Simulation summary

Pb2Si2CGe3 (space group Pmm2) by MACE-MPA-0 (machine-learned potential) -> volume 22.8 Å³ per atom
rhombohedral S1 Se1 W1 (space group R3m, No. 160), 2/2 SL by PET-OMat-S+D3(BJ) (machine-learned potential) -> volume 18.8 Å³ per atom
trigonal S2 Se2 Sn1 Ti1 (space group P3m1, No. 156), 4/4 SL by DFT (LDA) -> density of states within about 0.4 eV of the Fermi level 0.251 states/eV per atom
S2 Sn1, nanosheet by PBE+D3(BJ) -> formation energy -0.45 eV per atom
HfTiSiGe (space group Pmma), 2 + 2 superlattice by vdW-DF2 (remark: doubtful: it relaxed to a cell whose proportions differ from the given one's by over 8%) -> density of states within about 0.4 eV of the Fermi level 0.579 states/eV per atom
hexagonal Co3 Ge2 (space group P-6m2, No. 187) by DFT-PBE (remark: doubtful: it includes the strain energy of another functional's geometry) -> formation energy -0.08 eV per atom
S1 Sb2 Se1 Te1, nanosheet by PBE+D3 (remark: doubtful) -> ionization potential 5.84 eV
Mo1 S1 Te1, nanosheet by DFT (LDA) (remark: doubtful) -> electron affinity 5.01 eV
WSe2, sheet, two layers, parallel, Se over W by DFT-r2SCAN (remark: doubtful) -> ionization potential 5.23 eV
orthorhombic Co2 Cu1 Ni1 Pt2 (space group Pmn21, No. 31), 2/2 SL by DFT-PBEsol -> mean distance from Cu to its 12 nearest neighbours 2.598 Å
cubic double perovskite Sr2ZnMoO6 by HSE06@PBE -> calculated band gap 4.02 eV [experiment: Sr2ZnMoO6 (I4/m): band gap 2.7 eV (powder, diffuse reflectance)]
GaSe, sheet, two layers, parallel, Se over Se by LAK -> ionization potential 5.89 eV